Calculations on Cu2VGaO4 (P-6m2) with PBEsol yield a calculated band gap of 0.00 eV.
With r2SCAN+rVV10, we obtain for NbCr5Mo6 (Immm) a calculated band gap of 0.00 eV.
Calculations on ordered Hg0.25Zn0.75S (P3m1) ((0001) in-plane biaxial strain of +1%) with PBEsol yield a calculated band gap of 0.84 eV.
With HSEsol, we obtain for lead aluminate (P21/m) a calculated band gap of 3.83 eV.
Calculations on SnSeS (P4/mbm) with HISS+SOC yield a calculated band gap of 0.00 eV. Measurements on SnSeS (alloy, P-3m1) find a band gap of 1.59 eV (nanostructure, diffuse reflectance).
Calculations on ordered Mg0.25Cd0.5Zn0.25Te (R3m) (R3m chemical order, 10% hetero-pairs) with HSE06 yield a calculated band gap of 1.80 eV.
Calculations on Y5N (R-3m) (-2.25% strain applied along the [1-100] axis) with HSE06 yield a calculated band gap of 0.00 eV.
With HSE06, we obtain for Sr3LaRuZnO8 (Amm2) (+1.6% biaxial strain in the (100) plane) a calculated band gap of 2.46 eV.
Calculations on titanium(III) nitride (P63/mmc) with HSE06 yield a calculated band gap of 0.00 eV. In the lab, TiN (rock-salt (B1), Fm-3m) shows a band gap of 0 eV (a metal, no gap).
Calculations on LaLu5IrSe2 (Amm2) with MS-PBEl yield a calculated band gap of 0.00 eV.
With HSEsol, we obtain for Pd2Ge3 (P63/mmc) a calculated band gap of 0.00 eV.
With HSE06, we obtain for Cr2OTeBr2 (Pmmn) (P = 1 GPa) a calculated band gap of 0.00 eV.
Calculations on W2MoReSe8 (Imm2) ((010) in-plane biaxial strain of +1%) with rev-vdW-DF2 yield a calculated band gap of 0.00 eV.
With PBEsol, we obtain for CdPb4S5 (I4/mmm) a calculated band gap of 0.40 eV.
With HSE06, we obtain for LaPd4Al3 (C2/m) ((0001) biaxial strain, ε∥ = +2%, ε⊥ = 0) a calculated band gap of 0.00 eV.
Calculations on Lu2ScCuO6 (P-1) with revPBE0 yield a calculated band gap of 2.73 eV.
Calculations on Zr2Te (Cmcm) ((010) in-plane biaxial strain of +3%) with rMS-RPBEl yield a calculated band gap of 0.00 eV.
With LDA (VWN), we obtain for CaMg5As4 (P-3m1) a calculated band gap of 0.96 eV.
Calculations on Ni3InSnS2 (R-3m) with HSE06 yield a calculated band gap of 0.00 eV.
With PBEsol, we obtain for FeIr2 (P-3m1) (parallel (FM) spin order) a calculated band gap of 0.00 eV.
With rev-vdW-DF2, we obtain for ordered Hf0.4Zr0.6Se0.8Te1.2 (Cm) (-4.5% [100] uniaxial strain, lateral dimensions fixed) a calculated band gap of 0.00 eV.
Calculations on stannite Cu2CdSiTe4 (I-42m) ((100) biaxial strain, ε∥ = -4.5%, ε⊥ = 0) with optB88-vdW yield a calculated band gap of 0.56 eV.
With PBEsol, we obtain for MnFe2Si3 (Cmmm) a calculated band gap of 0.00 eV.
Calculations on RbAg3I6 (Cmmm) (P = 3 GPa) with r²SCAN yield a calculated band gap of 0.00 eV.